MACE-MPA-0 (machine-learned potential) gives rock-salt ZrN (Fm-3m) (-2.4% biaxial strain in the (111) plane) a lowest zone-centre optic mode frequency (negative when imaginary) of 430.1 cm⁻¹. HSE06 predicts that Ba2CdTe2F2 (P-4m2) has an average volume per atom of 28.6 Å^3/atom. r2SCAN predicts that ScSnIO6 (P312) ((0001) biaxial strain, ε = +2.4%) has an a of 5.488 angstrom, a lattice constant c of 5.001 angstrom, a density ρ of 4.920 g/cm3, a nearest-neighbor distance averaged over all atoms of 1.999 angstrom, a shortest bond length from O to its first coordination sphere of 1.903 angstrom and a distance from oxygen to the furthest atom in its first coordination sphere of 2.141 angstrom. SevenNet-l3i5 (machine-learned potential) gives Sr2GeSe4 (P21/m) an average volume per atom of 29.4 Å^3/atom. Experiment gives Sr2GeSe4 (Ama2) a volume of 28.70 Å³/atom (diffraction). PBEsol predicts that zinc-blende CdS (F-43m) (+1.6% uniaxial strain along [111]) (remark: doubtful) has a ⟨ε∞⟩ of 6.449 and a mean long-wavelength refractive index of 2.540. Measurements on unstrained CdS (hawleyite, F-43m) find a refractive index of 2.5 (at 589 nm). Measurements on unstrained CdS (zincblende, F-43m) find an electronic permittivity of 5.27. SevenNet-0 (machine-learned potential) predicts that Nd6IrO12 (R-3) has an average volume per atom of 15.5 Å^3/atom. PBEsol predicts that Mg2NbO3 (C2/m) has a transverse wave speed cT in a polycrystalline solid of 4.939 km/s and a Debye temperature (elastic) of 764.9 K. PBEsol gives Zr3Ti3Ge2Sb (P-62m) (remark: without LO-TO splitting) a highest optical phonon frequency at Γ of 301 cm⁻¹. PBEsol predicts that K2Tl3InI6 (C2) has a lowest zone-centre optic mode frequency (negative when imaginary) of 22.50 cm⁻¹, a ⟨ε∞⟩ of 5.218 and a mean long-wavelength refractive index of 2.284. r2SCAN predicts that MgRuGe2O6 (C2/m) (lattice fixed to that of MgRuPb2O6) has a net magnetic moment μ of 0.13 μB per atom. vdW-DF3-opt1 predicts that HfRhP (P-62m) has a calculated energy gap of 0.00 eV. LDA gives AgGa3As2Te2 (P-4m2) (remark: without LO-TO splitting) a highest optical phonon frequency at Γ of 258 cm⁻¹. MACE-MPA-0 (machine-learned potential) predicts that VRu2 (Immm) ((100) biaxial strain, ε = -0.8%) (remark: without LO-TO splitting) has a highest optical phonon frequency at Γ of 194 cm⁻¹. optB88-vdW gives YCo2Si2 (I4/mmm) (on the lattice of YAu2Si2) a net magnetic moment μ of 0.24 μB per atom. r2SCAN gives ε-Bi2O3 (Pccn) (-3% biaxial strain in the (100) plane) a ΔE vs. the undeformed cell of 10.14 meV/atom and an average in-plane stress (tensile positive) of -3.087 GPa. PET-MAD-S 1.6 (machine-learned potential) predicts that Ga5N3P2 (R3m) has an average volume per atom of 14.6 Å^3/atom.